TiSi3O8 in Immm, F_{O} center (site 2 of 3), substituted fraction x = 1/24 by GGA-PBEsol → length of lattice vector a 5.588 Å, b-axis lattice constant 5.981 Å, cell length c 6.197 Å, ⟨d_NN⟩ (dopant site, 3-fold coordination) 1.994 Å, ΔV_atom/V_atom 0.548 %
elemental iron (001) in Fm-3m, 5.1 Å slab by MEAM (force field) → γ_surf 2.4 J/m^2; vs experimental value: Fe (δ, Im-3m): mean surface energy = 2.22 J/m² (high temperature, near melting point)
Bi2SSeTe in R3m, two-dimensional crystal, 2 layers thick by HSE06@PBE → calculated direct band gap 0.852 eV
Fe2MoNi2 in C2/m by PET-OMat-S (machine-learned potential) → formation energy 0.1 eV atom⁻¹
β-GaS in P63/mmc, sheet, 4 layers by revPBE+D3(BJ) → IP 5.6 eV; vs experimental value: GaS (P63/mmc): ionisation energy = 6.5 eV (ultraviolet photoemission in ultrahigh vacuum)
ZnCd5S6 in P31m by GGA-PBEsol → mass density 4.770 g/cc, average nearest-neighbor distance ⟨d_NN⟩ 2.440 Å, length of lattice vector a 7.048 Å, cell length c 6.635 Å, mean separation ⟨d⟩ between zinc and its 4 closest neighbors 2.336 Å, mean separation ⟨d⟩ between cadmium and its 4 closest neighbors 2.524 Å
ordered Hf0.5Ti0.5O2 in P21/m, P_{O} center (next to 1 Ti), substituted fraction x = 1/32 by revPBE → net spin magnetization integrated over the cell 1 μB, highest spin magnetic moment among all atomic sites 0.174 μB
α-quartz germanium(IV) oxide (0001) in P3221, 9.5 Å slab by PBE+D3(BJ) → IP 8.1 eV
iron platinum (11-20) in R-3m, 4.0 Å slab by GGA-PBEsol → calculated E_g 0.0 eV; vs experimental value: bulk FePt (P4/mmm): band gap = 0 eV (metallic, no gap)
ordered W0.5Mo0.5S2 in Pmma, two-dimensional crystal, 1 monolayer by rev-vdW-DF2 → formation energy -1.0 eV atom⁻¹
TaWAl6 in P4/mmm by vdW-DF-C09 (remark: doubtful) → DOS within ~0.4 eV of E_F 0.369 states/eV per atom
ordered HgS0.5Te0.5 in P-4m2, P_{S} center, biaxial ε_∥ = -0.5% on (001), doping level 1/8 by GGA-PBE → length of lattice vector a 4.461 Å, cell length c 6.332 Å, ⟨d_NN⟩ (dopant site, 4-fold coordination) 2.505 Å, ΔV_atom/V_atom -0.284 %
Ru2FePb in Fm-3m by GGA-PBEsol → formation energy 0.4 eV atom⁻¹
TiVC2 in R-3m, Vac_{C}[0] center, 28-atom cell, μ_i = μ_i(pure element) by PET-OMAD-S (machine-learned potential) → ΔE_f 0.2 eV
ZrTiN in Cmmm, V_{N}[0] center (next to 4 Ti and 2 Zr), 24-atom cell, μ_i = μ_i(pure element) by r²SCAN (remark: doubtful: it includes the strain energy of another functional's geometry) → ΔE_f 4.3 eV
PtNiGe2 in Pmn21, (100) surface, 7.3 Å film by PW91 (remark: doubtful: it includes the strain energy of another functional's geometry) → γ_surf 1.2 J/m^2
Al2GaAs3 in Cc, Al_{Ga}[0] center, simulation box of 36 atoms by GGA-PBEsol → calculated widest band gap in the vicinity of the Fermi level 1.355 eV, calculated energy of the lowest unoccupied state relative to the highest occupied state 1.355 eV
rubidium hexafluoronickelate(IV) in Fm-3m, (110) surface plane, 5.9 Å slab by GGA-PBE (remark: doubtful: it includes the strain energy of another functional's geometry) → γ_surf 0.2 J/m^2
scandium sesquioxide (0001) in R-3c, 4.7 Å slab by GGA-PBEsol → γ_surf 1.6 J/m^2
Sc2Ge2S5 in P-3m1 by LDA → V/N 19 Å³/atom
antifluorite diberyllium boride in Fm-3m by GGA-PBEsol → DOS within ~0.2 eV of E_F 0.248 states/eV per atom, mean Fermi velocity ⟨v_F⟩ 9.627 10⁵ m/s
C40 vanadium disilicide in P6422 by LDA (remark: doubtful: it includes the strain energy of another functional's geometry) → formation energy -0.6 eV atom⁻¹; vs experimental value: formation enthalpy = -30 kcal/mol, or -0.434 eV/atom (298 K)
InGaO3 in Cm, V_{In}[0] center (4-fold site), simulation box of 30 atoms by PBE0@PBE → calculated energy of the lowest unoccupied state relative to the highest occupied state 1.648 eV, net spin magnetization integrated over the cell 3 μB, highest spin magnetic moment among all atomic sites 0.469 μB
alpha-cristobalite silicon(IV) oxide (001) in P43212, 8.8 Å slab by HSE06@PBE → IP 9.5 eV; vs experimental value: SiO2 (amorphous): ionisation energy = 9.4 eV
CoVTe4 in P-6m2, W_{V} center, substituted fraction x = 1/4 by rev-vdW-DF2 → length of lattice vector a 3.600 Å, cell length c 12.89 Å, ⟨d_NN⟩ (dopant site, 6-fold coordination) 2.730 Å, ΔV_atom/V_atom -0.339 %
tantalum disulphide, two-dimensional crystal by GGA-PBEsol → length of lattice vector a 3.295 Å, average nearest-neighbor distance ⟨d_NN⟩ 2.459 Å, thickness between the outermost atoms 3.117 Å, mean separation ⟨d⟩ between sulfur and its 3 closest neighbors 2.459 Å
CsCl-type rhodium aluminide, Ga_{Rh} center, substituted fraction x = 1/16 by PW91 → DOS within ~0.4 eV of E_F 0.373 states/eV per atom
Mn2BiAs (11-20) in P-6m2, 7.6 Å slab by WC → magnetization M 1.6 μ_B/atom
sinoite (disilicon dinitride oxide), V_{Si}[0] center, simulation box of 30 atoms by GGA-PBEsol → net spin magnetization integrated over the cell 4.001 μB, highest spin magnetic moment among all atomic sites 0.613 μB
vanadium(IV) selenide in P-3m1, As_{Se} center, substituted fraction x = 1/18 by LDA (remark: doubtful) → net spin magnetization integrated over the cell 0.337 μB
AgTaS3 in Cmcm by GGA-PBE → DOS within ~0.4 eV of E_F 0.058 states/eV per atom
Bi2NbVO8 (100) in I-4m2, 3.7 Å slab by GGA-PBEsol → calculated direct band gap 3.286 eV